DFT results

We ran PBE on Hf on nitride planes Al·Al·Al·Al·Al·Al·Al·Al·Al·Al·Al on GaN at +0% strain, Al in channel plane 7 (remark: planes in order from the GaN) and found that its sheet density is 29.6 10¹²/cm², its mean barrier height is 1.25 eV, its least buckling of a nitride plane is 0.57 Å, its depth of the electron gas is 11.8 Å and its subband splitting is 0.221 eV.

When spinel magnesium thioaluminate is calculated with DFT-HSE06, the theoretical least direct gap is 3.54 eV. In experiments on MgAl2S4 (Pnma), the band gap is 4.33 eV (single crystal, 13 K, optical absorption).

When TiSi2N4 (space group P-3m1, No. 164) is calculated with DFT-HSE06, the theoretical least direct gap is 2.73 eV.

We ran DFT-r2SCAN on matlockite-type SrBrF (space group P4/nmm) and found that its energy of formation is -3.39 eV per atom.